Computed values

Q: What does SevenNet-0 (machine-learned potential) give for orthorhombic Co₇Fe₃ (space group Amm2) (remark: without LO-TO splitting)?
A: The top optical phonon is 284 cm⁻¹.

Task: estimate the PBEsol result for hexagonal WC (space group P-6m2) (remark: without LO-TO splitting).
Answer: top optical phonon 623 cm⁻¹

Task: estimate the PBEsol result for rhombohedral ordered AlP₀.₅Sb₀.₅ (space group R3m) (pressure: 6 GPa) (remark: without LO-TO splitting).
Answer: top optical phonon 454 cm⁻¹

Task: estimate the PBE result for tetragonal Mg₂RbAsS (space group I4̄m2) (in the unit cell of RbCd₂AsS) (remark: without LO-TO splitting).
Answer: top optical phonon 334 cm⁻¹

Task: estimate the PET-OMAD-S (machine-learned potential) result for In6Sb5Bi (space group P-4m2) (remark: without LO-TO splitting).
Answer: top optical phonon 179 cm⁻¹

Q: What does PET-OMat-S (machine-learned potential) give for tetragonal Al₂NiRh (space group P4/mmm) (remark: without LO-TO splitting)?
A: The top optical phonon is 387 cm⁻¹.

Q: What does PBE give for tetragonal ordered Ba₀.₅Ca₀.₅MnO₃ (space group P4/mmm) (remark: not the ground state; without LO-TO splitting)?
A: The top optical phonon is 638 cm⁻¹.

Q: What does PBEsol give for tetragonal Ag₃Li₂ (space group I4/mmm) (remark: without LO-TO splitting)?
A: The top optical phonon is 356 cm⁻¹.

Task: estimate the r2SCAN result for monoclinic zinc metastannate (space group C2/m) (remark: without LO-TO splitting).
Answer: top optical phonon 690 cm⁻¹

Q: What does PBEsol give for InAlO3 (space group Cm) (remark: without LO-TO splitting)?
A: The top optical phonon is 761 cm⁻¹.

Q: What does PBE give for PbZnSeTe (space group P3m1) (remark: without LO-TO splitting)?
A: The top optical phonon is 210 cm⁻¹.

Q: What does BLYP give for LuGa3 (space group Pm-3m) (+3% uniaxial strain along [111]) (remark: without LO-TO splitting)?
A: The top optical phonon is 148 cm⁻¹.

Task: estimate the GFN1-xTB (tight binding) result for alpha-Ti (space group P63/mmc) (+0.5% biaxial strain in the (0001) plane) (remark: without LO-TO splitting).
Answer: top optical phonon 306 cm⁻¹

Task: estimate the PBE result for strontium carbide-II (space group C2/c) (under uniaxial strain of -2% in the [001] direction) (remark: without LO-TO splitting).
Answer: top optical phonon 1867 cm⁻¹
Experimentally, unstrained SrC2 (I4/mmm) has a highest zone-centre phonon of 1850 cm⁻¹ (powder).

Q: What does MACE-MPA-0 (machine-learned potential) give for monoclinic Mo₃ZrN₄ (space group P2/m) (remark: without LO-TO splitting)?
A: The top optical phonon is 586 cm⁻¹.

Task: estimate the MACE-MPA-0 (machine-learned potential) result for orthorhombic TiPbS₄ (space group Cmmm) (remark: without LO-TO splitting).
Answer: top optical phonon 314 cm⁻¹

Task: estimate the PBE result for zinc telluride (+1% equibiaxial strain in (001), other strain components zero) (remark: without LO-TO splitting).
Answer: top optical phonon 162 cm⁻¹
Measurements on unstrained ZnTe (zinc blende, F-43m) find a highest zone-centre phonon of 177 cm⁻¹ (single crystal, 300 K, off-resonance Raman).

Q: What does PET-OMat-S (machine-learned potential) give for rhombohedral SnAlCu₅Ag (space group R3m) (remark: without LO-TO splitting)?
A: The top optical phonon is 304 cm⁻¹.

Q: What does MACE-MPA-0 (machine-learned potential) give for trigonal SnLi₂N₂ (space group P3̄m1) (+2.25% shear, axes [0001] and [11̄00]) (remark: without LO-TO splitting)?
A: The top optical phonon is 515 cm⁻¹.

Q: What does PBEsol give for cubic cuprous oxide (space group Pn3̄m) (remark: without LO-TO splitting)?
A: The top optical phonon is 654 cm⁻¹.
Experimentally, it has a highest zone-centre phonon of 605 cm⁻¹ (cuprite, single crystal, infrared reflectance with Kramers-Kronig transformation).

Task: estimate the PBEsol result for trigonal Al₃As₂Sb (space group P3m1) (remark: without LO-TO splitting).
Answer: top optical phonon 368 cm⁻¹

Task: estimate the MACE-MPA-0+D3(BJ) (machine-learned potential) result for orthorhombic ordered Zn₀.₅Mg₀.₅BrI (space group Pmm2) (remark: without LO-TO splitting).
Answer: top optical phonon 304 cm⁻¹

Task: estimate the PET-MAD-S 1.6 (machine-learned potential) result for tetragonal Al₄Ba (space group I4/mmm) (+4.5% equibiaxial strain in (001), other strain components zero) (remark: without LO-TO splitting).
Answer: top optical phonon 279 cm⁻¹

Q: What does PBE give for YGaN2 (space group P-4m2) (remark: without LO-TO splitting)?
A: The top optical phonon is 583 cm⁻¹.